Simulation summary

HfZr2ZnO [Cmc2_1] was studied in DFT-PBEsol, where its cell volume per atom equals 16.3 Å3/atom.
Neutral Li in an interstitial position in Engel's salt (KMgH9C2O10) (supercell of 46 atoms) was studied in DD-RSH-CAM, where its theoretical energy gap between occupied and unoccupied states equals 5.418 eV, its M_tot per cell equals 1 Bohr magnetons and its largest atomic spin magnetic moment equals 0.288 Bohr magnetons.
H on the O site (3-fold site) in sodalite-type tetracalcium trialuminate (site fraction 1/26) was studied in r²SCAN+D3(BJ)-ATM, where its theoretical width of the largest electronic gap close to EF equals 4.453 eV and its theoretical energy gap between occupied and unoccupied states equals 0.000 eV.
the MgPt5Pd2(100) surface [I4/mmm] (3.9 Å thick film) was studied in DFT-PBEsol, where its theoretical energy gap equals 0.00 eV.
Within DFT-HSE06, Be substituting for C (site 1 of 2) in graphite (C) [P63/mmc] (1 in 48) (remark: doubtful: it includes the strain energy of another functional's geometry) is found to have a ΔE_sub of 5.46 eV.
the La3AuS6(110) surface [P-1] (14.2 Å thick film) was studied in EV93, where its theoretical minimum direct band gap equals 0.955 eV.
Si on the In site in Fr2LiInCl6 [Fm-3m] (site fraction 1/4) was studied in B3PW91, where its theoretical width of the largest electronic gap close to EF equals 2.650 eV, its theoretical energy gap between occupied and unoccupied states equals 1.263 eV, its M_tot per cell equals 1 Bohr magnetons and its largest atomic spin magnetic moment equals 0.281 Bohr magnetons.
Within PET-MAD-S 1.6+D3(BJ) (machine-learned potential), a sheet of RhBr3 [C2/m] (3 layers) is found to have a cleaving energy of 0.27 J/m².
Within DFT-r2SCAN, As substituting for P in a sheet of NaAlP2Se6 (12.5% As) is found to have an ionization potential (IP) of 6.45 eV.
A neutral O vacancy (site 2 of 8) in CaLa3Fe4O12 [Pm] (40-atom cell) was studied in DFT-PBEsol, where its DOS near EF (about ±0.4 eV) equals 0.463 states/eV per atom, its spin polarization P close to the Fermi level equals -64.38 %, its M_tot per cell equals 24.5 Bohr magnetons and its largest atomic spin magnetic moment equals 2.787 Bohr magnetons.
A neutral Zn-on-Au antisite (4-fold site) in La2RhAu3Zn4 [P-4m2] (30-site supercell, all Δμ = 0 relative to the elemental phases) was studied in BEEF-vdW (remark: doubtful: it includes the strain energy of another functional's geometry), where its E_form equals 0.24 eV.
Within DFT-HSE06, H on the O site (site 2 of 2) in YBiV2O8 [I-4m2] (doped with 4.17% hydrogen) is found to have a theoretical width of the largest electronic gap close to EF of 2.717 eV, a theoretical energy gap between occupied and unoccupied states of 2.717 eV and a M_tot per cell of 1 Bohr magnetons. Measurements on undoped Bi0.5Y0.5VO4 (alloy, I41/amd) find a band gap of 2.7 eV (diffuse reflectance onset).
Within GAM, Sc12Ga2AlZn [Imm2] is found to have a theoretical energy gap of 0.00 eV.
MnRe3Al2 [Amm2] was studied in DFT-r2SCAN, where its cell volume per atom equals 13.6 Å3/atom.
Hg on the Cu site in Sr2CuZn2Sb3 [P6_3/mmc] (site fraction 1/6) was studied in MACE-MPA-0 (machine-learned potential), where its ΔE_sub equals 0.34 eV.
Within DFT-HSE06, the (100) surface of YSc2N3 [P21/m] (11.3 Å film) is found to have a theoretical energy gap of 0.89 eV.
I on the Se site in Ag3NO3Se [R3c] (site fraction 1/4) was studied in DFT-PBEsol, where its ΔE_sub equals 2.00 eV.
Within rVV10, a sheet of DySI [Pmmn] (1 layer thick) (remark: not the ground state; doubtful: the cells may be in different spin or electronic states, so their differences needn't come from the stated change) is found to have a cleaving energy of 0.24 J/m².
A neutral Ga-on-In antisite (site 2 of 5) in ordered In0.625Ga0.375As [Pm] (32-site supercell, all Δμ = 0 relative to the elemental phases) was studied in MACE-MPA-0 (machine-learned potential), where its E_form equals -0.14 eV.
Bi on the Si site (next to 1 Ir, 4 Ni and 4 Pd) in IrPdNi2Si2 [P4mm] (site fraction 1/8) was studied in vdW-DF2 (remark: doubtful: it includes the strain energy of another functional's geometry), where its ΔE_sub equals 3.04 eV.
the Ag2SnSe3(010) surface [Cmc2_1] (3.7 Å thick film) was studied in DFT-HSE06, where its ionization potential (IP) equals 5.77 eV.
Within DFT-r2SCAN, Mg on the Ta site in tantalum diboride [P-3m1] (site fraction 1/18) is found to have a DOS near EF (about ±0.4 eV) of 0.288 states/eV per atom.
the MgMn2Rh3(110) surface [P4/mmm] (8.5 Å thick film) was studied in DFT-r2SCAN, where its DOS near EF (about ±0.2 eV) equals 0.945 states/eV per atom, its spin polarization P close to the Fermi level equals 36.48 % and its largest atomic spin magnetic moment equals 4.152 Bohr magnetons.
Cu on the Fe site in NbFe2 [Fd-3m] (site fraction 1/16) was studied in DFT-PBEsol, where its a equals 6.704 Å, its average bond length at the dopant site (6 nearest neighbors) equals 2.406 Å and its lattice volume change on a per-atom basis equals 0.707 %.